Q: What does PBE give for LaSbAl2O6 (R3)?
A: The theoretical bandgap is 3.25 eV.

Task: estimate the PBEsol result for Fe2PtNi (Pmmm) (same cell size and shape as Ru2PtNi).
Answer: net spin moment 1.64 μB per atom

Task: estimate the HSE06@PBE result for Ca2ZnN2 (I4/mmm) (+2.4% uniaxial deformation along [110]).
Answer: theoretical bandgap 1.81 eV
When unstrained Ca2ZnN2 (crystalline Ca2ZnN2, I4/mmm) is measured, the band gap is 1.6 eV (powder).

Q: What does PET-OMat-S (machine-learned potential) give for CoPdSi4 (P4/mmm)?
A: The bulk modulus is 132 GPa.

Task: estimate the SevenNet-l3i5 (machine-learned potential) result for Mn3FeAs4 (Pm).
Answer: polycrystalline shear modulus in the Voigt-Reuss-Hill approximation 49.20 GPa, Hill Young's modulus EH 128.5 GPa, isotropic Poisson ratio (VRH) 0.306, polycrystalline longitudinal sound velocity 4.793 km s⁻¹, transverse acoustic velocity vT in polycrystalline form 2.536 km s⁻¹ and Debye temperature (elastic) 349.2 K

Task: estimate the PBEsol result for InGa2Sb2As (P3m1) (under biaxial strain of +1% in the (11-20) plane).
Answer: lattice parameter a 4.341 Å, unit-cell edge length c 10.74 Å, density ρ 5.475 g cm⁻³, mean nearest-neighbour distance 2.627 Å, shortest In nearest-neighbour distance 2.644 Å and longest In–X distance (X = first-shell neighbor) 2.752 Å

Task: estimate the LDA result for a two-dimensional crystal of PbTiBr6 (+1.6% uniaxial strain along the shortest lattice vector).
Answer: conduction band minimum below the vacuum level 5.38 eV

Task: estimate the PBE result for H4MgO2BrCl (Cm).
Answer: volume 14.8 Å^3/atom

Task: estimate the PBEsol result for WSO6 (P4/mmm) (at 3 GPa).
Answer: electronic DOS in a window of about ±0.2 eV centered on the Fermi energy 0.435 states/eV per atom

Q: What does PBEsol give for Mn5Si3 (P6_3/mcm)?
A: The volume is 11.0 Å^3/atom.
In the lab, Mn5Si3 (P63/mcm) shows a volume of 12.38 Å³/atom (diffraction).

Q: What does LDA give for ordered In0.25Ga0.75Se (P3m1) (under biaxial strain of -1.5% in the (0001) plane)?
A: The volume is 24.0 Å^3/atom.

Task: estimate the r²SCAN result for ZrGe2SiO8 (C2/m).
Answer: formation energy from the elements -2.46 eV per atom

Task: estimate the PW91 result for a two-dimensional crystal of ordered Mo0.5W0.5Se2.
Answer: conduction band minimum below the vacuum level 3.80 eV

Task: estimate the PBE+D3(BJ) result for AuBi2 (Fm-3m) (same cell size and shape as AuIn2).
Answer: electronic DOS in a window of about ±0.2 eV centered on the Fermi energy 0.224 states/eV per atom and mean Fermi speed 14.37 10⁵ m/s

Task: estimate the PBEsol result for AlBP2 (P1) (Cm atomic arrangement).
Answer: volume 15.7 Å^3/atom

Q: What does PBE give for a two-dimensional crystal of PbZnSe2 (both in-plane lattice constants changed by +4.5%) (remark: doubtful)?
A: The conduction band minimum below the vacuum level is 5.74 eV.

Task: estimate the HSE06@PBE result for M'-YTaO4 (P2/c).
Answer: theoretical bandgap 5.94 eV
Measurements on it find an optical gap of 5.1 eV (at an unstated temperature, from absorption and luminescence, on a powder).

Q: What does LDA give for GeGa2Se2Te2 (I-4m2) (same cell size and shape as GeSc2Se2Te2)?
A: The electronic DOS in a window of about ±0.2 eV centered on the Fermi energy is 0.492 states/eV per atom.

Task: estimate the r²SCAN result for Ru5Pt3 (P-6m2) (under biaxial strain of +1% in the (0001) plane).
Answer: lattice parameter a 2.753 Å, unit-cell edge length c 17.59 Å, density ρ 15.68 g cm⁻³, mean nearest-neighbour distance 2.658 Å, shortest Ru nearest-neighbour distance 2.595 Å and longest Ru–X distance (X = first-shell neighbor) 2.753 Å

Task: estimate the MACE-MPA-0 (machine-learned potential) result for IrCu (P4/mmm).
Answer: elastic stiffness constant C44 110.7 GPa, isotropic Poisson ratio (VRH) 0.363, polycrystalline longitudinal sound velocity 4.369 km s⁻¹, transverse acoustic velocity vT in polycrystalline form 2.027 km s⁻¹ and Debye temperature (elastic) 286.9 K

Task: estimate the PBEsol result for Co2Ag (I4/mmm) (under biaxial strain of -3.6% in the (001) plane).
Answer: volume 12.3 Å^3/atom

Q: What does HSE06 give for GeSi2N4 (Cc)?
A: The theoretical min. direct gap is 5.015 eV.

Task: estimate the SevenNet-l3i5 (machine-learned potential) result for MnAlPb (P4/nmm).
Answer: polycrystalline shear modulus in the Voigt-Reuss-Hill approximation 31.55 GPa, Hill Young's modulus EH 74.00 GPa, elastic stiffness constant C11 115.7 GPa, elastic stiffness constant C12 22.69 GPa, elastic stiffness constant C13 12.06 GPa and elastic stiffness constant C33 47.53 GPa

Q: What does mBJ give for PbHgSSe (R3m)?
A: The theoretical min. direct gap is 1.319 eV.